Computed values

According to LAK, La2Ti2O7 in P21, monoclinic has a unit-cell parameter a of 7.820 Å, a lattice constant b of 5.642 Å, a unit-cell edge length c of 13.218 Å and a unit-cell angle β of 98.54 deg. In the lab, it shows a = 7.809, b = 5.546, c = 13.014 Å (powder diffraction, on the paper's own axes).
According to HSE06+D3, ZrB12 in Fm-3m has a unit-cell parameter a of 7.310 Å. In the lab, ZrB12 (Fm-3m) shows a = 7.407 Å (cubic UB12 type, single crystal, X-ray diffraction).
According to vdW-DF2, alpha-TeO2 in P41212, tetragonal has a unit-cell parameter a of 5.066 Å and a unit-cell edge length c of 7.740 Å. As measured, it has a = 4.79 Å (α (paratellurite), single crystal).
According to r2SCAN meta-GGA, pyrite-type PtAs2 has a unit-cell parameter a of 6.009 Å. Measurements on it find a = 5.92 Å (sperrylite, pyrite type).
According to AM05, Ti3O5(OH)2 in C2/m has a unit-cell parameter a of 16.180 Å, a lattice constant b of 3.737 Å, a unit-cell edge length c of 9.400 Å and a unit-cell angle β of 100.28 deg.
According to DFT (PBEsol), full-Heusler Co2FeGa has a unit-cell parameter a of 5.636 Å. When Co2FeGa (Fm-3m) is measured, a = 5.737 Å (L2_1).
At the SCAN level, scheelite-type BaMoO4 in I41/a shows a unit-cell parameter a of 5.608 Å and a unit-cell edge length c of 12.670 Å. In the lab, BaMoO4 (I41/a) shows a = 5.584, c = 12.822 Å (scheelite, tetragonal, 300 K, powder XRD).
At the revPBE+D3 level, Zr5Ge3 in P63/mcm shows a unit-cell parameter a of 7.979 Å and a unit-cell edge length c of 5.516 Å. Experiment gives it a = 7.99 Å.